Crystal; Symmetry; Case; expt.; Functional; Remark; Result
YAl2Si2; P-3m1; -; volume 20.06 Å³/atom (diffraction); vdW-DF-C09; -; mean atomic volume 19.9 Å^3/atom
ScBi2AlO6; R3; +3% biaxial strain in the (0001) plane; -; GGA-PBEsol; -; CBM effective mass 0.57 mₑ
BiVSe4; No. 8; at 1 GPa; -; PBE+D3(BJ); -; "a 11.69 Å; lattice constant b 3.528 Å; unit-cell parameter c 6.718 Å; crystallographic density Dx 7.057 g/cm^3; mean nearest-neighbour distance 2.547 Å; minimum distance from Bi to its nearest neighbors 2.875 Å"
Co2NiCu; P-6m2; -; -; SevenNet-0 (machine-learned potential); without LO-TO splitting; highest Γ-point phonon frequency 290 cm^-1